crystal & space group & case & method & remark & result & experiment \\
\hline
CsAgHfSe3 & Cmcm & - & r²SCAN+rVV10 & - & calculated band gap 0.76 eV & - \\
Sm$_{2}$Mg$_{2}$Zn$_{15}$ & R-3m & - & r2SCAN & - & energy of formation -0.29 eV/atom & - \\
InGaSe$_{3}$ & P6$_{1}$ & - & HSE06 with spin-orbit coupling where it matters, averaged at 300 K, over all directions & - & mean hole mass in HSE06 2.29 mₑ & - \\
Ti$_{2}$CN & R-3m & (10-14) facet & r2SCAN & - & work function 3.41 eV & - \\
Y3Hf5N8 & R-3m & (01-12) surface & r2SCAN & - & surface energy 1.47 J/m2 & - \\
Mg$_{3}$WO$_{6}$ & P2$_{1}$/c & - & HSE06 & - & energy of formation -2.53 eV/atom & - \\
LaGd$_{2}$Ni$_{9}$ & R-3m & (01-12) facet & r2SCAN & - & work function 3.65 eV & - \\
Co (cobalt) & P4$_{1}$32 & - & r2SCAN & - & bulk modulus 215 GPa & Co (P63/mmc): bulk modulus 181.5 GPa \\
Ta11OsSi24 & C2 & (110) surface & r2SCAN & - & surface energy 2.04 J/m2 & - \\
Rb$_{2}$InGe$_{4}$As$_{7}$ & Cm & - & r2SCAN & - & energy of formation -0.30 eV/atom & - \\
FeCo$_{4}$ & I4/m & compare: elements & RPBE & - & volume in RPBE 11.59 Å³ per atom; formation energy in RPBE 0.006 eV per atom; largest moment on an atom in RPBE 2.78 μB & - \\
Sr$_{3}$Al$_{2}$As$_{4}$ & C2/c & - & r²SCAN+rVV10 & - & energy of the cheapest swap of two unlike atoms 3.47 eV & - \\
BaTe$_{3}$ (barium tritelluride) & P-42$_{1}$m & - & the study of doping limits (r²SCAN, against HSE06's band edges) & - & n-type doping limit below the conduction-band bottom 0.34 eV; p-type doping limit above the valence-band top -0.01 eV & - \\
Bi2MgTe4 & R-3m & - & r²SCAN+rVV10 & - & net moment 0.00 μB/atom & - \\
Zr$_{4}$Sb$_{3}$ & I-43d & (411) facet & r2SCAN & - & surface energy 1.24 J/m2 & - \\
fcc gallium & - & nonmagnetic calculation & r2SCAN & - & calculated band gap 0.00 eV & Ga (Cmce): band gap 0 eV (a metal, no gap) \\
Cu$_{4}$SiP$_{8}$ & I4$_{1}$/a & - & the study of doping limits (r²SCAN+rVV10, against HSE06's band edges) & - & n-type doping limit below the conduction-band bottom 0.45 eV; p-type doping limit above the valence-band top 0.19 eV; lower doping limit 0.19 eV & - \\
SiN$_{2}$ & Pa-3 & Ge$_\text{Si}$ center & r²SCAN, against HSE06's band edges & - & defect's acceptor level, above the valence-band top 4.22 eV; defect's deepest level, from the nearer band edge 2.52 eV & - \\
AgZn$_{2}$AlO$_{4}$ & Pmn2$_{1}$ & - & r2SCAN & - & calculated least direct gap 1.37 eV & - \\
Sc5HfN5 & C2/m & - & r2SCAN & - & net moment 0.00 μB/atom & - \\
HfZr$_{3}$O & R3 & - & r2SCAN & - & volume 18.9 Å³/atom & - \\
Ho$_{5}$BeS$_{4}$ & I4/m & - & r²SCAN+rVV10 & - & elongation of the equilibrium shape 1.06; flatness of the equilibrium shape 1; mean surface energy of the equilibrium shape 1.04 J/m²; formation energy of a 5 nm particle -1.692 eV per atom; sphericity of the equilibrium shape 0.84 & - \\
LaYbS3 & Cmcm & (131) surface & r²SCAN+rVV10 & - & surface energy 0.91 J/m2 & - \\
Zr6AuIn & Pm-3 & (312) surface & r2SCAN & - & surface energy 1.86 J/m2 & - \\
Nb5Pd2 & Fmmm & - & r²SCAN+rVV10 & - & shear modulus 66 GPa; Young's modulus 178 GPa & - \\
Hf3SnO8 & P2 & - & HSE06 & - & complexity factor of the electrons in HSE06 1; electron mass in HSE06, in the lightest direction 0.89 mₑ; electron mass in HSE06, in the heaviest direction 1.73 mₑ; least vertical distance from the electrons' band to the next, near its edge, in HSE06 1.11 eV; assured complexity factor of the electrons in HSE06 1; assured density-of-states mass of the electrons in HSE06 1.08 mₑ & - \\
Zn$_{3}$BeS$_{4}$ & P-43m & - & r²SCAN+rVV10 & - & volume 18.0 Å³/atom & - \\
Ca$_{10}$Pb$_{3}$Bi$_{3}$ & P-62m & - & r²SCAN+rVV10 & - & net moment 0.00 μB/atom & - \\
SbXe$_{8}$I$_{7}$F$_{56}$ & I4 & - & r²SCAN+rVV10 & - & energy of formation -1.47 eV/atom & - \\
ThZrC$_{2}$ & R-3m & (10-14) facet & r2SCAN & - & surface energy 1.10 J/m2 & - \\
ScO$_{2}$ (scandium dioxide) & C2/m & (11-1) facet & band alignment (HSE06, as a correction to r²SCAN+rVV10) & about 0.6 eV more on a face of like energy & barrier for holes from InP by HSE06 at the most stable face 1.56 eV & - \\
Sr17ScCu18P18 & P-3m1 & - & r2SCAN & - & volume 20.4 Å³/atom & - \\